Computed values

crystal & space group & theory & result & observed \\
\hline
YCu6O8 & Fm-3m & r2SCAN meta-GGA & mean spins with what they induce (Cu) 0.58 μB & - \\
rhombohedral Ag2InGa & R3m, rhombohedral & r2SCAN meta-GGA & elastic constant (C11) 82.7 GPa; elastic constant (C12) 71.9 GPa; elastic constant (C13) 57.2 GPa; elastic constant (C33) 140 GPa; elastic constant (C44) 16.9 GPa; elastic constant (C14) 8.4 GPa & - \\
tetragonal EuRhGe3 & I4mm, tetragonal & r2SCAN meta-GGA & shear modulus 43.2 GPa; Young's modulus 113 GPa; Poisson ratio 0.30; density 8.04 g/cm³; hydrostatic bulk modulus 96.0 GPa; universal anisotropy index 0.04 & bulk modulus = 73 GPa (powder, synchrotron XRD in helium) \\
orthorhombic Ba4PdCu3 & Pmm2, orthorhombic & r2SCAN meta-GGA & nearest neighbours (Cu–Cu) 2.54 Å; nearest neighbours (Pd–Cu) 2.65 Å; nearest neighbours (Ba–Cu) 3.23 Å; nearest neighbours (Ba–Pd) 3.26 Å & - \\
Rb2Hg2SnBr8 & C2/m & r²SCAN+rVV10 & mean Bader charge (Rb) 0.86 e; mean Bader charge (Hg) 0.70 e; mean Bader charge (Sn) 1.16 e; mean Bader charge (Br) -0.53 e & - \\
Ti4AuAlC2 & P-6m2 & r2SCAN meta-GGA & calculated band gap 0.00 eV & - \\
orthorhombic Cs2BeF4 (caesium tetrafluoroberyllate) & Pnma, orthorhombic & HSE06 hybrid DFT & calculated band gap 9.06 eV & - \\
tetragonal Ca2IrPd3Sb4 & P-4m2, tetragonal & r2SCAN meta-GGA & nearest neighbours (Pd–Sb) 2.58 Å; nearest neighbours (Ir–Sb) 2.65 Å; nearest neighbours (Ca–Sb) 3.41 Å & - \\
tetragonal Ca2NiIr3Ga4 & P-4m2, tetragonal & r2SCAN meta-GGA & states at the Fermi level 0.34 per eV per atom & - \\
Fe2CoPd5 & Pbam & r2SCAN meta-GGA & electrons per atom (filled shells, Fe 3d) 6.4; band centre from the Fermi level (filled shells, Fe 3d) -3.90 eV; electrons per atom (filled shells, Co 3d) 7.7; band centre from the Fermi level (filled shells, Co 3d) -2.53 eV; electrons per atom (filled shells, Pd 4d) 9.3; band centre from the Fermi level (filled shells, Pd 4d) -3.27 eV & - \\
rhombohedral Ca2BiSbO6 & R3, rhombohedral & HSE06 hybrid DFT & calculated band gap 3.64 eV & - \\
hexagonal ThPdPH & P-6m2, hexagonal & HSE06 hybrid DFT & calculated band gap with spin-orbit coupling 0.00 eV & - \\
La4AuGa & P21/m & r2SCAN meta-GGA & plasma frequency 2.19 eV; rms Fermi velocity 2.41 ×10⁵ m/s; resistivity times mean free path 26.6 ×10⁻¹⁶ Ω m²; lowest plasma frequency 1.84 eV; highest plasma frequency 2.38 eV; resistivity times mean free path along best axis 22.7 ×10⁻¹⁶ Ω m² & - \\
Mg2AlCr3S8 & R-3m & r2SCAN meta-GGA & electrons per atom (filled shells, Al 3p) 1.7; electrons per atom (filled shells, Cr 3d) 4.6; band centre from the valence band top (filled shells, Cr 3d) -1.68 eV; electrons per atom (filled shells, S 3p) 4.9; band centre from the valence band top (filled shells, S 3p) -2.42 eV & - \\
Eu6TaO12 & R-3 & r2SCAN meta-GGA & volume 14.2 Å³/atom & - \\
hexagonal BaPt4In6 & P-6m2, hexagonal & r2SCAN meta-GGA & unscreened plasma energy of free electrons 4.78 eV; least unscreened plasma energy over polarisations 3.50 eV; lowest plasmon 11.97 eV; plasmonic quality −ε1/ε2 at 633 nm 0.65; sunlight absorbed by an opaque piece 33 %; daylight through a 10 nm film 30 % & - \\